Simulation summary

compound & space group & system & theory & remark & result & expt. \\
\hline
Ru$_{3}$Ir & Pm-3m & - & PBE & - & B$_{0}$ 323 GPa & - \\
CoNiSi$_{4}$ & R-3m & (11-20) surface plane, 5.7 Å film & PBE & - & E$_{vac}$ − E$_{F}$ 4.86 eV & - \\
CoPdSi2 & P21 & (100) surface, 9.2 Å film & r2SCAN & doubtful: it includes the strain energy of another functional's geometry & E$_{surf}$ 0.92 J/m^2 & - \\
Ga$_{2}$AlP$_{3}$ & Imm2 & (100) surface plane, 7.7 Å film & SCAN & - & valence band maximum below the vacuum level 5.79 eV & - \\
ScGaYAlN$_{4}$ & Pm & - & PET-OMat-S (machine-learned potential) & - & E$_{f}$ -1.23 eV per atom & - \\
SnGeO4 & Pmn21 & (010) surface, 9.3 Å film & PBE+D3(BJ) & - & valence band maximum below the vacuum level 8.04 eV & - \\
NbW$_{3}$Se$_{8}$ & Pmm2 & - & optB88-vdW & - & density of electronic states g(E) within roughly 0.4 eV on either side of the Fermi level 0.290 states/eV per atom & - \\
Rb$_{2}$CaH$_{4}$ & I4/mmm & (001) surface plane, 21.9 Å film & PBEsol & - & E$_{surf}$ 0.14 J/m^2 & - \\
GeHfO$_{4}$ & P6$_{3}$mc & bismuth atom occupying a germanium lattice site (Bi$_{Ge}$), 1 in 6 & PW91 & - & total spin magnetic moment of the cell 1 μ_B; largest atomic spin magnetic moment 0.155 μ_B & - \\
TaMo3CN3 & P3m1 & - & r2SCAN & - & E$_{f}$ -0.54 eV per atom & - \\
L10 PtFe & P4/mmm & - & PBEsol & not the ground state & density of electronic states g(E) within roughly 0.4 eV on either side of the Fermi level 1.067 states/eV per atom; largest atomic spin magnetic moment 2.818 μ_B & ordered moment = 2.8 μB (for Fe, by neutron diffraction, on a bulk sample) \\
TaNbW$_{2}$SeS$_{7}$ & Pm & - & r2SCAN+D3(BJ) & - & average volume per atom 19.0 Å³ per atom & - \\
Pb$_{2}$SSe & P4/mmm & neutral vacancy on the sulfur sublattice (V$_{S}$), 32-atom cell & PBEsol & - & theoretical highest occupied to lowest unoccupied eigenvalue gap 0.000 eV & - \\
Ti4NbN5 & Immm & - & PBE & - & average volume per atom 9.8 Å³ per atom & - \\
In$_{2}$GaSb$_{3}$ & P3m1 & cadmium atom occupying an indium lattice site (Cd$_{In}$) (site 1 of 2), 1 in 8 & PBEsol & - & density of electronic states g(E) within roughly 0.4 eV on either side of the Fermi level 0.153 states/eV per atom & - \\
B$_{2}$Te$_{5}$ & I4/m & (100) surface plane, 7.6 Å film & r2SCAN & - & average distance from each atom to its closest neighbor 2.340 Å; film thickness t from the outermost nuclear positions 6.418 Å; shortest interatomic distance d$_{min}$ 2.243 Å & - \\
B20 NiSi & P2$_{1}$3 & (001) surface plane, 6.8 Å film & r2SCAN & - & density of electronic states g(E) within roughly 0.2 eV on either side of the Fermi level 0.366 states/eV per atom & - \\
BiSb$_{3}$Se$_{2}$Te$_{4}$ & Cm & atomically thin sheet, 1 layer & PBE+D4 & doubtful & hole effective mass m$_{h}$* harmonically averaged over directions 0.234 m0 & - \\
BiSc$_{3}$Se$_{2}$Te$_{3}$S & - & atomically thin sheet & MACE-MPA-0 (machine-learned potential) & - & E$_{mix}$ (reference: BiSc$_{3}$Se$_{2}$Te$_{4}$ and BiSc$_{3}$Se$_{2}$S$_{4}$ sheets of the same type) -11.71 meV per atom & - \\
TaW$_{2}$ & P-3m1 & (10-10) surface plane, 7.9 Å film & r2SCAN & - & E$_{vac}$ − E$_{F}$ 4.29 eV & - \\
WMo2Si6 & C222 & (001) surface, 13.2 Å film & r2SCAN+rVV10+SOC & doubtful: it includes the strain energy of another functional's geometry & E$_{surf}$ 2.32 J/m^2 & - \\
InGaAs$_{2}$ & P3m1 & (11-20) surface plane, 10.3 Å film & PBEsol & - & E$_{surf}$ 0.48 J/m^2 & - \\
AuCu & - & (110) slab, about 10 Å thick, with Ti for the outermost Au & PBEsol & - & average distance from each atom to its closest neighbor 2.606 Å; first-neighbor distance from a substitutional site to the film's host atoms 2.627 Å & - \\
BaCu$_{2}$As$_{2}$ & I4/mmm & (101) surface plane, 3.9 Å film & r2SCAN & - & E$_{surf}$ 0.65 J/m^2 & - \\
In$_{3}$GaSe$_{2}$S$_{4}$ & P1 & - & LDA & - & average volume per atom 21.7 Å³ per atom & - \\
K$_{2}$RhF$_{6}$ & - & (10-10) slab, about 10 Å thick, with Rb for the outermost K & AM05 & - & E$_{vac}$ − E$_{F}$ 4.63 eV & - \\
InGa$_{2}$As$_{3}$ & R3 & titanium atom occupying an indium lattice site (Ti$_{In}$) (site 2 of 2), 1 in 4 & PBEsol & - & lattice parameter a 7.067 Å; lattice constant c 20.17 Å; average distance from the dopant site to its 4 nearest neighbors 2.476 Å; relative change in volume per atom -0.898 % & - \\
La$_{2}$Sb & I4/mmm & - & LDA & - & lattice parameter a 4.521 Å; lattice constant c 17.94 Å & a = 4.629, c = 18.098 Å (diffraction) \\
Li2ZnCdP2 & P-4m2 & Sn substituting for P, 12.5% Sn & PBE & - & lattice parameter a 4.260 Å; lattice constant c 6.024 Å; average distance from the dopant site to its 8 nearest neighbors 2.716 Å; relative change in volume per atom 4.170 % & - \\
Ti2Mo2CN3 & Imm2 & (100) surface, 5.7 Å film & r2SCAN & - & E$_{vac}$ − E$_{F}$ 3.63 eV & - \\
wurtzite CdTe & P63mc & (11-20) surface, 11.5 Å film & PBEsol & - & valence band maximum below the vacuum level 5.35 eV & CdTe (F-43m): ionisation energy = 5.9 eV (photoemission threshold) \\
w-BN & P63mc & (11-20) surface, 12.7 Å film & HSE06@PBE & - & valence band maximum below the vacuum level 7.53 eV & - \\